First-principles data

anatase-type SnO2 in I41/amd by revPBE → cell volume per atom 14.3 Å3/atom [expt.: SnO2 (P42/mnm): volume 11.91 Å³/atom (diffraction)]
ZnAl2O4 spinel in Fd-3m, No. 227, +1.5% uniaxial strain along [111] by SevenNet-l3i5 (machine-learned potential) → cell volume per atom 9.8 Å3/atom [expt.: unstrained ZnAl2O4 (Fd-3m): volume 9.44 Å³/atom (diffraction)]
Be12Fe in I4/mmm by PET-OMat-S (machine-learned potential) → cell volume per atom 8.0 Å3/atom
Ca3H2I4 in I4/mmm, No. 139, at 6 GPa by r²SCAN → cell volume per atom 30.7 Å3/atom
Mn2PBr in R3m, No. 160, at 2 GPa by GGA-PBEsol (remark: not the ground state) → cell volume per atom 18.1 Å3/atom
TiNbCl6 (titanium niobium chloride) in Fm-3m, No. 225, at 2 GPa by AM05 → cell volume per atom 26.6 Å3/atom
Ag2CoSnS4 (silver cobalt tin sulfide) in Fmm2, No. 42 by GGA-PBEsol → cell volume per atom 21.4 Å3/atom
ordered GaP0.5Sb0.5 in R3m, No. 160 by r²SCAN → cell volume per atom 24.4 Å3/atom
ordered Mg0.4Zn0.6O in R3m, No. 160 by DFT-LDA → cell volume per atom 11.6 Å3/atom
Nb2PtCu intermetallic in P4/mmm, No. 123 by SevenNet-l3i5 (machine-learned potential) → cell volume per atom 16.2 Å3/atom
Sc2AlN3 (scandium aluminum nitride) in P-3m1, No. 164, +2.4% uniaxial strain along [0001] by SevenNet-0 (machine-learned potential) → cell volume per atom 10.6 Å3/atom
NaYBi in I4/mmm, -4.5% biaxial strain in the (001) plane by MACE-MPA-0 (machine-learned potential) → cell volume per atom 26.8 Å3/atom
CuAu-ordered In0.5Ga0.5P, +0.75% uniaxial strain along [110] by PET-OMat-S (machine-learned potential) → cell volume per atom 23.6 Å3/atom
Hg2MgZnS4 (mercury magnesium zinc sulfide) in P3m1, No. 156, P3m1 order with 30% unlike pairs by GGA-PBEsol → cell volume per atom 23.1 Å3/atom
Fe2Ni in I4/mmm by PET-OMat-S (machine-learned potential) → cell volume per atom 11.4 Å3/atom
NaBiS2 (sodium bismuth sulfide) in I41/amd, No. 141 by r²SCAN → cell volume per atom 23.3 Å3/atom
Cu2GaAlTe4 (copper gallium aluminum telluride) in I-4, No. 82, +1% biaxial strain in the (001) plane by GGA-PBEsol → cell volume per atom 27.1 Å3/atom
ordered Hf0.75Zr0.25N in Pm-3m, No. 221 by GGA-PBEsol → cell volume per atom 11.5 Å3/atom
Ba2ZrNbO6 in P4/mmm, -0.8% biaxial strain in the (100) plane by PET-OMAD-S (machine-learned potential) → cell volume per atom 13.9 Å3/atom
TiCoNiSi6 (titanium cobalt nickel silicide) in I4mm, No. 107, at 6 GPa by GGA-PBEsol → cell volume per atom 13.4 Å3/atom
ordered Ta0.5Nb0.5N in P-6m2, No. 187, -1% uniaxial strain along [0001] by optB88-vdW → cell volume per atom 10.9 Å3/atom
Sn2Si2Ge3C in Cm, No. 8, +1.5% biaxial strain in the (100) plane by PET-OMat-S (machine-learned potential) → cell volume per atom 22.5 Å3/atom
WMo3S6Se2 in Pm, No. 6 by r2SCAN+D3(BJ) → cell volume per atom 18.6 Å3/atom
ordered Sn0.1Ge0.9 in Imm2, No. 44 by PET-OMat-S (machine-learned potential) → cell volume per atom 25.1 Å3/atom
CdI2-type HfSe2, +2% biaxial strain in the (0001) plane by PBE+D3(BJ) → cell volume per atom 24.9 Å3/atom
WRuIr2 intermetallic in Pmm2, No. 25, +1% uniaxial strain along [001] by GGA-PBEsol → cell volume per atom 14.2 Å3/atom
zinc-blende InP, +1% biaxial strain in the (001) plane by PBE+D3 → cell volume per atom 26.4 Å3/atom [expt.: unstrained InP (F-43m): volume 25.27 Å³/atom (diffraction)]
CdIn2Se4 in I-42m, at 1.5 GPa by GGA-PBE → cell volume per atom 28.6 Å3/atom
Cu2HfVO4 (copper hafnium vanadium oxide) in P4/mmm, No. 123, at 4 GPa by GGA-PBEsol → cell volume per atom 9.8 Å3/atom
HfVB2 (hafnium vanadium boride) in P63/mmc, No. 194 by GGA-PBE → cell volume per atom 11.9 Å3/atom
CoFe intermetallic in Fd-3m, No. 227 by MACE-MPA-0 (machine-learned potential) → cell volume per atom 11.6 Å3/atom [expt.: CoFe (Pm-3m): volume 11.66 Å³/atom (diffraction)]
CaCo2O4 (calcium cobalt oxide) in Cmcm, No. 63, -1.5% biaxial strain in the (001) plane by DFT-LDA → cell volume per atom 8.9 Å3/atom